r2SCAN+SOC gives the (100) surface of CaRh2GaSi [P4/nmm] (4.1 Å film) a density of states within about 0.2 eV of the Fermi level of 0.630 states/eV per atom.

DFT-PBEsol predicts that a germanium-for-nitrogen substitution (Ge_N) (site 2 of 3) in Ba2N3V [#64] (1 in 12) (remark: doubtful) has a substitution energy of 3.14 eV.

DFT-PBEsol predicts that a gold-for-tin substitution (Au_Sn) in Al4O7Sn [#31] (1 in 4) has a substitution energy of 4.58 eV.

DFT (LDA) predicts that an indium-for-germanium substitution (In_Ge) in calcium orthogermanate (Ca2GeO4) [#70] (1 in 4) has a net spin moment of the cell of 1 μB and a largest spin moment on one atom of 0.179 μB.

DFT-PBEsol predicts that AlCs2F2H3 [#38] has a bulk modulus of 22 GPa.

PBEsol+SOC predicts that a (11-20)-oriented CuNi2Ru surface [#187] (3.8 Å film) has a surface energy of 2.65 J/m².

DFT-r2SCAN gives Pb substituting for Sn in ZrNbSn [I4/mmm] (1 in 10) a density of states within about 0.4 eV of the Fermi level of 0.562 states/eV per atom.

DFT-PBEsol gives the (010) surface of Hf2TiIrO8 [Cmm2] (10.1 Å film) a net magnetic moment of 0.08 μB per atom.

PET-OMat-S (machine-learned potential) predicts that a neutral Ge vacancy (site 1 of 3) in SiGe [P21/m] (48-atom cell, Ge-rich) has a formation energy of 3.47 eV.

HSE12s gives a (100)-oriented MgSiSr surface [#62] (15.5 Å film) an electron affinity of 4.18 eV.

When undoped CaMoO4 (tetragonal scheelite, I41/a) is measured, the band gap is 3.79 eV (powder, UV-vis diffuse reflectance). DFT-HSE06 predicts that a chromium-for-calcium substitution (Cr_Ca) in scheelite-type calcium molybdate [#88] (1 in 4) has a calculated widest gap near the Fermi level of 2.636 eV, a calculated gap between filled and empty levels of 2.636 eV, a net spin moment of the cell of 4 μB and a largest spin moment on one atom of 3.362 μB.

DFT-HSE06 gives a silicon-for-gallium substitution (Si_Ga) (site 1 of 2) in As2GaIn [#146] (12.5% Si) a calculated gap between filled and empty levels of 0.000 eV.

DFT (LDA) gives Se substituting for S (4-fold site) in Sc3S4 [P-1] (1 in 16) a density of states within about 0.4 eV of the Fermi level of 0.308 states/eV per atom.

PBEsol+SOC predicts that a (110)-oriented Au2DyIn surface [#225] (4.9 Å film) has a largest spin moment on one atom of 4.401 μB and a largest orbital moment on one atom, in size of 2.748 μB.

r2SCAN+rVV10 gives Fe5Ir [P4/mmm] a calculated band gap of 0.00 eV.

MS1 gives CoIrO6Pb [#162] a net magnetic moment of 0.05 μB per atom.

HSE12s+SOC gives a (001)-oriented InSTe surface [#63] (14.2 Å film) (remark: doubtful: it includes the strain energy of another functional's geometry) a surface energy of 0.17 J/m².

DFT-r2SCAN predicts that Ca2OS3Sn [#26] has a hole mass (harmonic mean over directions) of 0.775 m_e.

DFT-HSE06 gives As3Ga2In [#115] a calculated widest gap near the Fermi level of 0.809 eV and a calculated gap between filled and empty levels of 0.809 eV.

DFT (LDA) predicts that MgScSnZr5 [#38] has a volume of 21.1 Å³ per atom.

DFT-r2SCAN predicts that an iridium-for-calcium substitution (Ir_Ca) in K2NiF4-type dicalcium silicate (1 in 10) has a lattice constant a of 3.544 Å, a lattice constant c of 11.87 Å, a mean distance from the doped site to its 9 nearest neighbours of 2.508 Å and a change in volume per atom of 0.163 %.

optB86b-vdW gives Cu2SnTe3 [#8] a density of states within about 0.4 eV of the Fermi level of 0.230 states/eV per atom.

rMS-RPBEl predicts that a mercury-for-antimony substitution (Hg_Sb) in chromium antimony triselenide (CrSbSe3) [#62] (1 in 8) has a net spin moment of the cell of 23 μB and a largest spin moment on one atom of 3.105 μB.

optB86b-vdW gives a (10-10)-oriented InSbTe2 surface [#166] (7.7 Å film) an electron affinity of 4.19 eV.